Calculated properties

InSb (space group Pmna), +3% uniaxial strain along [001] by GGA-PBEsol -> average volume per atom 27.6 Å3/atom [experiment: unstrained InSb (F-43m): volume 34.12 Å³/atom (diffraction)]
beta-O2Pb (space group P42/mnm), +3% biaxial strain in the (001) plane by r2SCAN+rVV10 -> average volume per atom 14.7 Å3/atom [experiment: unstrained O2Pb (P42/mnm): volume 13.87 Å³/atom (diffraction)]
wurtzstannite Cu2GeHgS4 by MACE-MPA-0 (machine-learned potential) -> average volume per atom 20.5 Å3/atom [experiment: Cu2GeHgS4 (I-42m): volume 19.84 Å³/atom (diffraction)]
AuCu2InSe4Ti (space group P-42m) by GGA-PBEsol -> average volume per atom 24.1 Å3/atom
Al2As3Ga2P (space group P3m1) by r²SCAN -> average volume per atom 22.2 Å3/atom
Hf3S8Zr (space group R-3m) by HSE06+D3 -> average volume per atom 23.3 Å3/atom
Pb3SSe3Zn (space group Amm2), at 2 GPa by PET-OMat-S (machine-learned potential) -> average volume per atom 27.3 Å3/atom
MgPb3S4 (space group P4/mmm) by GGA-PBEsol -> average volume per atom 24.0 Å3/atom
BiN2F5 (space group Immm) by rev-vdW-DF2 -> average volume per atom 17.9 Å3/atom
Br6CsKU (space group F-43m) by r²SCAN -> average volume per atom 37.7 Å3/atom
Ga4HfTi2 (space group Immm), at 16 GPa by GGA-PBEsol -> average volume per atom 14.5 Å3/atom
GaSeTeTl (space group R3m) by HSE06+D3(BJ) -> average volume per atom 28.8 Å3/atom